GeSi₂N₄ [Pm, #6], neutral N vacancy (site 1 of 8), 28-atom supercell; SCAN; theoretical largest energy gap near the Fermi level 1.090 eV; theoretical occupied-unoccupied gap 0.000 eV
1T-HfS2 [P-3m1], sheet, 2 layers; DFT (PBE); conduction band minimum below the vacuum level 5.3 eV
(101̄1)-oriented GeSb₂Se₂Te₂ surface [R3̄m, #166], film thickness 7.1 Å; r2SCAN meta-GGA; surface energy γ 0.1 J/m^2
In₂GaAlN₄ [I4̄, #82], neutral In vacancy (site 1 of 2), 32-atom supercell; DFT (PBEsol); net spin magnetization integrated over the cell 0.998 μB; max. atomic spin moment ms 0.164 μB
(112̄0)-oriented AgCuAl₂ surface [P6̄m2, #187], film thickness 5.7 Å; r2SCAN+SOC (remark: doubtful); density of states N(E) averaged over approximately EF ± 0.2 eV 0.339 states/eV per atom
HfSTe, neutral Hf vacancy in a sheet, 36-atom supercell; DFT (PBE); thickness d from the bottommost to the topmost atom 3.405 Å; average nearest-neighbor outward relaxation at the defect site 0.251 Å; greatest distance moved by any host atom 0.251 Å
(112̄0)-oriented KLuF₄ surface [R3̄m, #166], film thickness 7.8 Å; DFT (PBE); surface energy γ 0.3 J/m^2
Cu₂NF [P4̄m2, #115], C at the N position, sublattice concentration 1/8; MACE-MPA-0 (machine-learned potential); substitutional energy 1.0 eV
WVS₂Se₂ [P6̄m2, #187], Bi at the Se position, sublattice concentration 1/8; PBE+D3(BJ); substitutional energy 1.4 eV
GaAlNAs [P3m1]; DFT (PBEsol); ΔEf -0.4 eV atom⁻¹
Co2Ni2HfZrSi4 [C222]; DFT (PBEsol); net magnetic moment μ 0.1 μB per atom
K3NaTeSeO6 [P3]; DFT (PBEsol); static relative permittivity 9
orthorhombic SrZrO₃ [Pnma, #62]; RPBE; theoretical direct band gap 3.688 eV
(112̄0)-oriented NiFe surface [P6̄m2, #187], film thickness 6.2 Å; optB88-vdW; max. atomic spin moment ms 3.012 μB
InGaN₂ [Pmc2₁, #26]; HSE06@PBE; theoretical energy gap 1.6 eV [measured: In0.5Ga0.5N (alloy, wurtzite, P63mc): band gap = 1.75 eV (film, 295 K, optical absorption)]
Sb₂S₃ [C2/m, #12], Br at the S position (3-fold site), sublattice concentration 1/18; PBE+D3(BJ); substitutional energy 0.3 eV
Al₂FeCo₃ [P3̄m1, #164]; MACE-MPA-0 (machine-learned potential); bulk modulus B0 192 GPa
Bi₂SSe₂ [R3̄m, #166], 2D form, 3-layer slab; HSE06 hybrid DFT; theoretical direct band gap 0.815 eV
(010)-oriented Sc₃In₂N₅ surface [Immm, #71], film thickness 9.1 Å; DFT (PBE) (remark: doubtful: it includes the strain energy of another functional's geometry); surface energy γ 0.9 J/m^2
Ga₂AlInO₆ [R3, #146], neutral Al vacancy, 40-atom supercell; DFT (PBEsol); theoretical largest energy gap near the Fermi level 2.460 eV; theoretical occupied-unoccupied gap 0.000 eV
(001)-oriented Mo surface, film thickness 6.3 Å; DFT-LDA (remark: doubtful: it includes the strain energy of another functional's geometry); surface energy γ 3.6 J/m^2 [measured: Mo (bcc, Im-3m): mean surface energy = 2.2 J/m²]
TiRuO₄ [P4̄2₁m, #113], neutral Ti-on-Ru antisite, 24-atom cell, chemical potentials of the pure elements; r2SCAN meta-GGA; energy of formation -6.4 eV
WMo₂TaN₄ [P6̄m2, #187], Sn at the Mo position, sublattice concentration 1/8; DFT (PBEsol); density of states N(E) averaged over approximately EF ± 0.4 eV 0.333 states/eV per atom
NbOI₂ [C2, #5], 2D form, 2-layer slab; DFT-LDA (remark: doubtful); cleavage energy 0.2 J/m^2